Calculations on orthorhombic Al2VO5 (Pnnm, orthorhombic) with DFT (r2SCAN) yield a net magnetic moment μ of 0.0 μB per atom. Calculations on monoclinic Zr8O3N (P2/m, monoclinic) with DFT (r2SCAN) yield an E_f of -1.8 eV/atom. Calculations on trigonal CaAg2Se2 (P-3m1, trigonal) with an optimally tuned hybrid with spin-orbit coupling yield a calculated E_gap of 1.8 eV. Calculations on CdBeSe2 (Pna21) with r2SCAN+rVV10 yield an E_f of -0.8 eV/atom. With hybrid DFT (HSE06), we obtain for monoclinic CuCd2AlS4 (Cm, monoclinic) a volume per atom of 23 Å³/atom. Calculations on rhombohedral Y6IrO12 (R-3, rhombohedral) with DFT (r2SCAN) (remark: without scattering by spins) yield a κL along a at 300 K (BTE, r2SCAN) of 5.01 W/m-K, a component of the lattice thermal conductivity tensor along b at 300 K (DFT-r2SCAN, BTE) of 5.01 W/m-K, a c-axis lattice thermal conductivity at 300 K from the Boltzmann transport equation with r2SCAN of 6.39 W/m-K, an average lattice thermal conductivity κL at 300 K without isotope scattering (Boltzmann transport equation, r2SCAN) of 5.47 W/m-K and a highest principal lattice thermal conductivity (LTC) at 300 K from an r2SCAN phonon BTE calculation of 6.39 W/m-K. With DFT-PBEsol, we obtain for the (021) orthorhombic Pr2Rh2Cu surface (Cmce, orthorhombic) an electron work function of 2.6 eV. Calculations on tetragonal Hg2Cd3SeS4 (I-4m2, tetragonal) with r2SCAN+rVV10 yield a volume per atom of 26 Å³/atom. Calculations on cubic Ca3CdTe4 (P-43m, cubic) with DFT (r2SCAN) yield a high-frequency dielectric constant ε∞ (r2SCAN) of 4.60. With Boltzmann equation in r2SCAN+rVV10, we obtain for Ca2SeBr2 (P-3m1) a coherence fraction κC/(κP + κC) at 300 K from r2SCAN BTE calculations of 2.13 %, a lattice thermal conductivity anisotropy ratio κ_max/κ_min at 300 K (BTE, r2SCAN) of 5.35, a r2SCAN BTE phonon thermal conductivity κph in the direction of poorest heat conduction at 300 K of 1.00 W/m-K, a mean ratio of phonon line width to phonon frequency at 300 K (DFT-BTE, r2SCAN) of 1.88 % and a mean phonon thermal conductivity κph at 300 K calculated using r2SCAN with van der Waals corrections of 3.9 W/m-K. With Boltzmann equation in r2SCAN+rVV10, with Ba's mass set to 300, we obtain for trigonal BaMg5As4 (P-3m1, trigonal) (temperature: 300, mass of: Ba, mass: 300.0) a relative coherence contribution to the lattice thermal conductivity at 300 K (BTE, r2SCAN, one element's mass changed) of 10.70 %, a four-phonon scattering fraction for heat-carrying modes at 300 K from the Boltzmann transport equation with r2SCAN and an altered atomic mass for one element of 11.3 %, a phonon mean free path at 50% cumulative lattice thermal conductivity at 300 K (BTE, r2SCAN, one element's mass changed) of 7.3 nm, a κph,a (300 K, r2SCAN BTE, modified mass for one atomic species) of 1.63 W/m-K, a b-axis lattice thermal conductivity at 300 K (BTE, r2SCAN) with the atomic mass of one element changed of 1.63 W/m-K and a lattice thermal conductivity along the c axis at 300 K (BTE, r2SCAN, one element's mass modified) of 0.93 W/m-K. With hybrid DFT (HSE06), we obtain for Na5SiAs3 (P21/c) a volume per atom of 23 Å³/atom. Measurements on Na5SiAs3 (P21/c) find a volume of 23.03 Å³/atom (diffraction). With Boltzmann equation in r2SCAN, with S's mass set to 127.6, we obtain for Cu2Ga2Te3S (C2) (temperature: 300, mass of: S, mass: 127.6) a κl,avg (300 K, BTE, r2SCAN, mass of one element modified) of 7.76 W/m-K, a largest eigenvalue of κ_lat (r2SCAN, phonon BTE, T = 300 K, one element's mass altered) of 8.23 W/m-K, a lattice thermal conductivity along the least conductive direction at 300 K (BTE, r2SCAN, one element's atomic mass modified) of 7.50 W/m-K, a lattice thermal conductivity anisotropy κ_max/κ_min at 300 K with one element's mass changed (BTE, r2SCAN) of 1.10, a r2SCAN BTE isotope-pure κph at T = 300 K, averaged over directions, with one element assigned a different mass of 7.87 W/m-K and a mean phonon Γ/ω at 300 K (r2SCAN BTE, atomic mass of one species altered) of 1.33 %. With PBE0, of the electrons alone, at long wavelengths, we obtain for triclinic K2B4O7 (P-1, triclinic) a birefringence δ of 0.031 and a refraction index of 1.520. Calculations on rhombohedral NaMn3I8 (R-3m, rhombohedral) with r2SCAN+rVV10 yield an E_f of -0.8 eV/atom. With r2SCAN+U, we obtain for MnSiO3 (C2/c) an E_f of -2.7 eV/atom. Experimentally, MnSiO3 (P-1) has a formation enthalpy of -301.3 kcal/mol (291 K, crystalline). Calculations on hexagonal Hf3GaC2 (P6_3/mmc, hexagonal) with DFT (r2SCAN) yield an E_f of -1.0 eV/atom. With r2SCAN+rVV10, we obtain for tetragonal BiGa2S4 (P4/nnc, tetragonal) a mass density of 4.71 g/cm^3, a formation energy ΔEcp relative to the most competing phases of -27 meV/atom and an atomisation energy per atom of 3.71 eV/atom. Calculations on the (110) cubic Cs2VCl6 surface (Fm-3m, cubic) with DFT (r2SCAN) yield a γ_surf of 0.1 J/m². Calculations on BaRhSn (P21/c) with DFT (r2SCAN) yield a mass density of 6.78 g/cm^3, a formation energy ΔEcp relative to the most competing phases of -26 meV/atom, an atomisation energy per atom of 4.25 eV/atom and a DOS(EF) of 0.51 per eV per atom. Calculations on orthorhombic Rb3In2Sb2 (Immm, orthorhombic) with DFT-PBEsol yield a volume per atom of 40 Å³/atom. With Boltzmann equation in r2SCAN, with Rh's mass set to 58.9, we obtain for Sr3Rh(CN)3 (P63/m) (temperature: 300, mass of: Rh, mass: 58.9) a relative coherence contribution to the lattice thermal conductivity at 300 K (BTE, r2SCAN, one element's mass changed) of 15.00 %, a four-phonon scattering fraction for heat-carrying modes at 300 K from the Boltzmann transport equation with r2SCAN and an altered atomic mass for one element of 28.0 %, a phonon mean free path at 50% cumulative lattice thermal conductivity at 300 K (BTE, r2SCAN, one element's mass changed) of 20.3 nm, a κph,a (300 K, r2SCAN BTE, modified mass for one atomic species) of 1.43 W/m-K, a b-axis lattice thermal conductivity at 300 K (BTE, r2SCAN) with the atomic mass of one element changed of 1.43 W/m-K and a lattice thermal conductivity along the c axis at 300 K (BTE, r2SCAN, one element's mass modified) of 2.55 W/m-K. Calculations on hexagonal perovskite Ba5Ta4O15 with hybrid DFT (HSE06) yield a 300 K lattice thermal conductivity (LTC) along a from the Peierls–Boltzmann equation using HSE06 of 3.08 W/m-K, a BTE-calculated LTC along the b axis at 300 K using HSE06 of 3.08 W/m-K, a c-axis lattice thermal conductivity at 300 K from the Boltzmann transport equation with HSE06 of 1.81 W/m-K, a κ-weighted median phonon MFP (HSE06, BTE, 300 K) of 9.3 nm, a direction-averaged LTC in the isotopically pure limit at 300 K (phonon BTE at the HSE06 level) of 2.66 W/m-K and a proportion of heat-carrying phonon scattering due to 4-phonon interactions at 300 K (Peierls-Boltzmann equation, HSE06 hybrid functional) of 9.0 %. With Boltzmann equation in r2SCAN+rVV10, we obtain for monoclinic SrBi2O4 (C2/m, monoclinic) a coherence fraction κC/(κP + κC) at 300 K from r2SCAN BTE calculations of 12.57 %, a lattice thermal conductivity anisotropy ratio κ_max/κ_min at 300 K (BTE, r2SCAN) of 5.51, a lattice thermal conductivity along the least conductive direction at 300 K (dispersion-corrected r2SCAN) of 0.90 W/m-K, a r2SCAN+vdW average phonon linewidth-to-frequency ratio at 300 K of 4.3 % and an average lattice thermal conductivity at 300 K from the Boltzmann transport equation with r2SCAN of 2.48 W/m-K.